First-principles data

Compound, Symmetry, Method, Mean atomic volume [Å^3/atom], expt.
NaCdSn, Imm2, r2SCAN, 26.0, -
KNd2CuS4, Cmcm, HSE06, 24.8, volume 24.27 Å³/atom (diffraction)
Li2ThTe3, C2/m, r²SCANh, 29.9, -
Y5Cd4Al, P4/mmm, r2SCAN, 25.6, -
Ba2SrIr, Cmcm, r²SCAN+rVV10, 39.2, -
chalcopyrite cadmium tin phosphide, I-42d, r2SCAN, 25.5, -
HfTi2N, C2/m, r2SCAN, 15.1, -
Zr6PdZn, Pm-3, PBEsol, 19.8, -
BaMgIn3, I-4m2, r2SCAN, 29.5, -
YCuSeS, P3m1, HSE06, 22.1, -
AgCd2AlS4, I-42m, r2SCAN, 23.3, -
SiSeS, P21/c, r²SCAN+rVV10, 24.6, -